DFT results

Formula; Symmetry; Case; Functional; Remark; Result; expt.
TiLi; P4/nmm, tetragonal; -; PBEsol+DMFT; -; "largest lasting moment of a d shell in the paramagnet 0.115 μB; largest instantaneous moment of a d shell 1.691 μB; mass enhancement of the quasiparticles 1.133"; -
nickel(II) oxide (NiO); R-3m, rhombohedral; +1.5% uniaxial strain along [1-100], other dimensions held; r2SCAN; doubtful; electron effective mass 1.08 m_e; -
BaAuP; I-4m2; -; r2SCAN; -; formation energy -0.97 eV/atom; -
La4RuAg3; Pmm2, orthorhombic; -; r2SCAN; -; lowest optical phonon at the zone centre (negative if imaginary) 28.41 cm⁻¹; -
ZnIn2GeO6; P-6m2; -; MACE-MPA-0 (machine-learned potential); -; "shear modulus (Hill average) 40.00 GPa; Young's modulus (Hill average) 107.4 GPa; elastic constant C11 213.4 GPa; elastic constant C12 140.7 GPa; elastic constant C13 92.48 GPa; elastic constant C33 97.11 GPa"; -
CSe2; Pbcn; -; PET-OMat-S+D3(BJ) (machine-learned potential); -; volume 29.1 Å³/atom; -
WRu8; I4/mmm, tetragonal; -; BEEF-vdW; -; formation energy 0.08 eV/atom; -
LaPS; Pnma, orthorhombic; +3% uniaxial strain along [100]; HSE06; -; "longest distance from S to its first shell of neighbours 3.078 Å; mean transverse strain -0.569 %"; -
Ti5TaRu6; Cmmm; -3% biaxial strain in the (100) plane, other dimensions held; vdW-DF2; -; density of states within about 0.4 eV of the Fermi level 0.500 states/eV per atom; -
Mg4Pt2Ag; R-3m, rhombohedral; -0.8% biaxial strain in the (0001) plane; r2SCAN; -; "density of states within about 0.2 eV of the Fermi level 0.343 states/eV per atom; energy relative to the unstrained cell 1.246 meV/atom; mean in-plane stress, positive in tension -1.325 GPa"; -
antimony pentachloride (SbCl5); P21/c, monoclinic; -; PET-OMat-S (machine-learned potential); doubtful: it includes the strain energy of another functional's geometry; formation energy -0.86 eV/atom; -
InB3N2P2; Pmm2, orthorhombic; +1.5% biaxial strain in the (010) plane; AK13; -; "reflectance at 589 nm 28.69 %; refractive index at 589 nm 2.772; extinction coefficient at 589 nm 1.149; refractive index at 193 nm 2.657; extinction coefficient at 193 nm 0.656"; -
UVC2; Pnma, orthorhombic; +1.5% uniaxial strain along [001]; r2SCAN; -; "lattice constant a 5.534 Å; lattice constant b 3.173 Å; lattice constant c 10.90 Å; density 10.87 g/cm³; mean distance to the nearest neighbour 2.153 Å; shortest distance from C to its first shell of neighbours 2.058 Å"; UVC2 (Pnma): a = 5.523, b = 3.25, c = 10.714 Å (on the paper's own axes)
VAg3; I4/mmm; -; HSE06; not the ground state; "density of states within about 0.2 eV of the Fermi level 0.341 states/eV per atom; spin polarisation near the Fermi level 9.19 %; largest spin moment on one atom 3.035 μB"; -
ZnHfN2; I41/amd; -; GLLB-SC; -; electron effective mass 0.24 m_e; -
monoclinic Ba2BiTaO6; -; +1.5% uniaxial strain along [001], other dimensions held; CAM-B3LYP; -; computed band gap 6.40 eV; Ba2BiTaO6 (R-3): band gap = 3.2 eV (film, 40 nm, optical absorption)